Calculated properties

Calculations on Na$_{2}$MgSiSe$_{4}$ (I$\bar{4}$2m, no. 121) with PBEsol (remark: without LO-TO splitting) yield a highest zone-center phonon frequency of 409 cm-1. With PBEsol+SOC, we obtain for Fe$_{6}$ZnSi (P4/mmm, no. 123) (on the lattice of Fe6SnSi) a net magnetic moment of 1.54 μB/atom. Calculations on Cu$_{3}$AgGe$_{2}$S$_{4}$Te$_{2}$ (P1, no. 1) with MACE-MPA-0 (machine-learned potential) yield a formation energy of -0.23 eV/atom. With BEEF-vdW, we obtain for ZrTi$_{2}$SSe$_{5}$ (Cm, no. 8) a density of states within about 0.4 eV of the Fermi level of 0.323 states/eV per atom. Calculations on Ti$_{2}$V$_{2}$NiZn (I$\bar{4}$m2, no. 119) with HSEsol yield a density of states within about 0.4 eV of the Fermi level of 0.667 states/eV per atom. With HSE03, we obtain for CrN (I4/mmm) (remark: doubtful) a calculated band gap of 1.01 eV. With PET-OMat-S (machine-learned potential), we obtain for MgZrCd (P4/nmm, no. 129) a shear modulus (Hill average) of 26.21 GPa, a Young's modulus (Hill average) of 68.35 GPa, an elastic constant C11 of 101.8 GPa, an elastic constant C12 of 24.97 GPa, an elastic constant C13 of 52.38 GPa and an elastic constant C33 of 63.04 GPa. With r2SCAN0, we obtain for CsKHgSe$_{2}$ (I$\bar{4}$m2, no. 119) a calculated smallest direct gap of 1.669 eV. Experimentally, LaMnSi2 (Cmcm) has a net moment of 0.45 μB/atom (extrapolated to infinite field, at 4.2 K, by magnetic measurements, on a polycrystal). With SOGGA, we obtain for LaMnSi$_{2}$ (Cmcm, no. 63) a net magnetic moment of 0.46 μB/atom. With r2SCAN, we obtain for Ti$_{2}$PtAl$_{5}$ (Cmmm, no. 65) a formation energy of -0.69 eV/atom. Calculations on BaAgIn$_{2}$ (R3m, no. 160) with PBEsol yield a resistivity times mean free path, ρλ (mean over directions) of 19.31 10⁻¹⁶ Ω m², a resistivity times mean free path, ρλ (in the basal plane) of 17.18 10⁻¹⁶ Ω m², a resistivity times mean free path, ρλ (along c) of 25.64 10⁻¹⁶ Ω m², a Poisson's ratio (Hill average) of 0.308, a longitudinal speed of sound in a polycrystal of 3.125 km/s and a transverse speed of sound in a polycrystal of 1.647 km/s. With r2SCAN, we obtain for Lu$_{2}$TiCo$_{3}$ (P2/m, no. 10) (remark: doubtful) a volume of 16.1 Å³/atom. Measurements on Zn3Y (Pnma) find a volume of 18.62 Å³/atom (diffraction). With SCAN, we obtain for Zn3Y (Pm-3m) a volume of 18.7 Å³/atom. Calculations on Co2GaAl (Fm-3m) with LDA (VWN) yield a density of states within about 0.2 eV of the Fermi level of 0.603 states/eV per atom and a mean Fermi velocity of 2.832 10⁵ m/s. With HSE06, we obtain for Cu$_{2}$ZnGeSe$_{3}$Te (Cm, no. 8) (remark: doubtful) a calculated smallest direct gap of 0.698 eV. With SevenNet-0 (machine-learned potential), we obtain for BSi$_{2}$Sb (I$\bar{4}$2d, no. 122) a bulk modulus of 79 GPa.